Computed values

formula & symmetry & system & functional & remark & result & experiment \\
\hline
CsBe2BO3F2 & R32, no. 155 & - & PBEsol & - & cell parameter a 4.466 Å; lattice parameter c 21.18 Å & a = 4.457, c = 21.31 Å (293 K, diffraction) \\
Ga2AlAs3 & Pm, no. 6 & - & PBEsol & - & hole eff. mass (directional harmonic avg.) 0.124 m_e & - \\
InGaSbAs & P3m1, no. 156 & (11-20) surface plane, 4.4 Å film & PBE & - & calculated smallest valence-to-conduction band gap at the same k-point 1.567 eV & - \\
Ni2CuAl3 & P4mm, no. 99 & Ga at the Ni position (next to 9 Al, 1 Cu and 4 Ni), 1 in 8 & PBEsol & - & cell parameter a 3.110 Å; lattice parameter c 7.866 Å; doped-site bond distance d_avg, averaged over the 14 nearest neighbours 2.819 Å; atomic volume change ΔΩ/Ω_0 2.641 % & - \\
InSe & - & two-dimensional crystal & PBEsol & - & cell parameter a 3.999 Å; lattice parameter b 6.920 Å; ⟨d_NN⟩ 2.640 Å; z_max − z_min of the atomic positions 5.339 Å; mean bond length at the In site for 4-fold coordination 2.674 Å & - \\
SnSSe & Imma, no. 74 & (110) surface plane, 8.0 Å film & PBE+D3(BJ) & - & calculated smallest valence-to-conduction band gap at the same k-point 0.736 eV & - \\
Ba2ZrSnO6 & P4/mmm, no. 123 & - & mBJ & - & calculated VBM–CBM gap 4.36 eV & BaZr0.5Sn0.5O3 (alloy, Pm-3m): band gap = 4.2 eV (UV-vis diffuse reflectance at room temperature) \\
Mg3CdPb2O8 & R-3m, no. 166 & - & PBE+D3(BJ) & doubtful: it includes the strain energy of another functional's geometry & ΔE_mix vs. Fd-3m Cd2PbO4 and Fd-3m Mg2PbO4 29.98 meV per atom & - \\
ordered In0.4Ga0.6N & R3m, no. 160 & Sn at the In position (site 1 of 2), 25% Sn & PBE & doubtful & total spin magnetic moment of the cell 0.102 Bohr magnetons; largest single-site spin moment (m_max) 0.102 Bohr magnetons & - \\
HfSnSi2O8 & Immm & - & MACE-MPA-0+D3(BJ) (machine-learned potential) & - & polycrystalline shear modulus in the Voigt-Reuss-Hill approximation 130.8 GPa; VRH-averaged elastic modulus E 331.3 GPa; maximum phonon frequency at Γ (simulation cell) 864.2 cm-1; Voigt-Reuss-Hill Poisson ratio ν_VRH 0.266; polycrystalline longitudinal sound velocity 7.871 km s⁻¹; polycrystalline transverse sound velocity 4.444 km s⁻¹ & - \\
rutile (TiO2) & - & - & HSEsol & - & calculated VBM–CBM gap 3.27 eV & band gap = 3.0 eV (rutile) \\
HfZrCrN3 & P3m1 & neutral Cr-on-Zr antisite, 24-atom cell, from the pure elements & LDA & doubtful: it includes the strain energy of another functional's geometry & E_form 3.75 eV & - \\
ordered Na0.25Li0.75H & Pm-3m, no. 221 & - & PBEsol & - & low-frequency dielectric constant 20.5 & - \\
δ-Al3Ni2 & - & neutral Al-site vacancy (6-fold site), 30-atom cell & SCAN & - & density of states within about 0.4 eV of the Fermi energy 0.336 states/eV per atom & - \\
GaSb & I-4m2, no. 119 & - & PBEsol & - & density of states within about 0.2 eV of the Fermi energy 0.385 states/eV per atom; average Fermi velocity 12.18 10⁵ m/s & - \\
Au3CuIn2 & - & thin film exposing the (110) face, about 8 Å thick & LDA & - & calculated VBM–CBM gap 0.00 eV & - \\
Nb2CN & Pmm2 & neutral N vacancy, 32-atom cell, from the pure elements & PET-MAD-S 1.6 (machine-learned potential) & - & E_form 3.75 eV & - \\
Nb6AlSn & Pm-3, no. 200 & - & WC & - & density of states within about 0.4 eV of the Fermi energy 1.198 states/eV per atom & - \\
TiW & Pm-3m, no. 221 & - & PW91 & - & density of states within about 0.4 eV of the Fermi energy 1.481 states/eV per atom & - \\
Si2GeC & P1, no. 1 & neutral C-site vacancy (site 2 of 3), 36-atom cell & MS2 & - & density of states within about 0.4 eV of the Fermi energy 0.124 states/eV per atom & - \\
Hf3Ti3C2N4 & Cm, no. 8 & neutral Ti-site vacancy (next to 2 C and 4 N), 36-atom cell, from the pure elements & MACE-MPA-0 (machine-learned potential) & - & E_form 4.15 eV & - \\
NbOBrI & C2, no. 5 & - & PBE+D3(BJ) & without LO-TO splitting & highest phonon wavenumber at q = 0 (without LO–TO splitting) 457 cm-1 & - \\
ZrTiSi2 & Pmn21 & - & r2SCAN+D3(BJ) & - & calculated VBM–CBM gap 0.00 eV & - \\
Sn3S2Se4 & Cm, no. 8 & two-dimensional crystal, 2 layers & LDA & doubtful & E_vac − E_VBM 5.98 eV & - \\